First-principles data

* trigonal CaSnSeO6 (P312): HISS+SOC conduction-band effective mass 0.47 m₀
* tetragonal BeZnSnPbAs4 (I-4): DFT-r2SCAN (remark: doubtful: the gap is so narrow that the bands may be crossed or inverted) theoretical electronic band gap 0.09 eV
* tetragonal SrLaS2F (P4/nmm): PET-MAD-S 1.6 (machine-learned potential) (remark: doubtful: the cell is unstable against strain in DFT) elastic tensor component C44 7.87 GPa, ν (Hill average) 0.346, longitudinal sound velocity v_l (polycrystalline) 4.394 km/s, polycrystalline transverse sound velocity 2.132 km/s, Θ_D (elastic) 246.4 K
* RuO2 (P42/mnm), +0.5% uniaxial strain along [100]: GFN1-xTB (tight binding) elastic strain energy 0.129 meV atom⁻¹, σ (uniaxial, tension positive) 0.638 GPa
* C15 TaCo2 (Fd-3m): DFT-r2SCAN volume per atom 12.8 Å^3/atom; vs experimental value: volume = 12.59 Å³/atom (diffraction)
* Ga2Al2N3Sb (Cm): DFT-r2SCAN volume per atom 15.3 Å^3/atom
* Cr3Si-type Nb3Rh, +0.5% uniaxial strain along [110]: PET-OMat-S (machine-learned potential) (remark: without LO-TO splitting) highest-frequency Γ mode without LO–TO splitting 294 cm^-1
* rhombohedral ordered Zn0.6Mg0.4S0.2Te0.8 (R3m), on the lattice of Cd3Mg2STe4: DFT-PBEsol (remark: without LO-TO splitting) highest-frequency Γ mode without LO–TO splitting 316 cm^-1
* orthorhombic Na2LiZr3Rh3Sn3 (Imm2): PBEsol+DMFT max. long-lived d moment (PM state) 0.029 Bohr magnetons, maximum short-time (τ = 0) d-shell moment 1.189 Bohr magnetons
* orthorhombic Y2NiSi (Amm2): DFT-PBEsol polycrystalline transverse sound velocity 2.602 km/s, Θ_D (elastic) 315.9 K
* beta-chromium heminitride (P-31m): SCAN+rVV10 volume per atom 9.5 Å^3/atom; vs experimental value: volume = 9.97 Å³/atom (diffraction)
* tetragonal CoZn3Te4 (P-42m): DFT-r2SCAN conduction-band effective mass 1.26 m₀
* tetragonal NbW4 (I4/mmm): DFT-PBEsol lowest optical-branch frequency at the BZ center (negative for an imaginary mode) 107.0 cm^-1, phonon contribution to the basal-plane electrical resistivity at room temperature 4.132 μΩ-cm, 300 K lattice-scattering resistivity along c 5.100 μΩ-cm, total EPC strength λ 0.161, electron MFP at room temperature 28.41 nm
* orthorhombic MgY2O4 (Imma): DFT-PBEsol formation energy per atom -3.25 eV atom⁻¹
* tetragonal Mg4As2O (I4/mmm): r2SCANh theoretical electronic band gap 2.13 eV
* Mg2SeTe (R3m): rMS-RPBEl total energy with respect to the P3m1 structure 4.23 meV atom⁻¹
* Sr6Ca2N4Se (R3m), +0.8% biaxial strain in the (0001) plane: DFT-HSE06 (remark: without LO-TO splitting) highest-frequency Γ mode without LO–TO splitting 436 cm^-1
* orthorhombic In3BP3Sb (Amm2): AK13 (remark: doubtful) ε_∞ (isotropic average) 10.66, long-wavelength refractive index n_∞ averaged over polarisation directions 3.266
* trigonal NbV3W2 (P3m1): PET-MAD-S 1.6 (machine-learned potential) compression modulus 173 GPa
* tetragonal BeGa2SiN4 (I-42m): DFT-PBEsol hole conductivity effective mass (directional harmonic mean) 0.544 m₀, G_H 130.0 GPa, Young's modulus (Voigt–Reuss–Hill average) 322.3 GPa, elastic tensor component C11 311.2 GPa, elastic tensor component C12 145.4 GPa
* tetragonal ordered ZnGe0.5Si0.5Sb2 (I-42m): PET-OMat-S (machine-learned potential) (remark: without LO-TO splitting) highest-frequency Γ mode without LO–TO splitting 316 cm^-1
* monoclinic VAu5 (P2/m): HSEsol net magnetic moment μ 0.00 Bohr magnetons per atom
* rhombohedral CoZnSn2O6 (R3): DFT-HSE06 (remark: without LO-TO splitting) highest-frequency Γ mode without LO–TO splitting 644 cm^-1
* orthorhombic CaMgSeS (Amm2), -3.6% uniaxial strain along [010]: DFT-r2SCAN (remark: without LO-TO splitting) highest-frequency Γ mode without LO–TO splitting 362 cm^-1
* Ba2CoAuN (P4/mmm), at 3 GPa: DFT-r2SCAN volume per atom 22.4 Å^3/atom
* trigonal CuRhS2 (P-3m1): DFT-HSE06 volume per atom 15.2 Å^3/atom
* orthorhombic CaPtPb2O6 (Cmmm), at 5 GPa: DFT-r2SCAN longest Pb bond length in the first coordination shell 2.211 Å, relative change in volume ΔV/V_0 -3.461 %
* rhombohedral LaInTe2 (R3m), -2% uniaxial strain along [11-20]: DFT-PBEsol volume per atom 35.6 Å^3/atom
* Sr2PdAg (R3m): DFT-HSE06 (remark: without LO-TO splitting) highest-frequency Γ mode without LO–TO splitting 170 cm^-1
* SrCaIr4Ge4 (Cmmm), +1.5% biaxial strain in the (001) plane, other dimensions held: DFT-r2SCAN lowest optical-branch frequency at the BZ center (negative for an imaginary mode) 75.43 cm^-1
* orthorhombic YLaSi2 (Amm2): DFT-PBEsol formation energy per atom -0.82 eV atom⁻¹
* monoclinic K2HfF4BrCl (Cm): vdW-DF3-opt1 volume per atom 20.4 Å^3/atom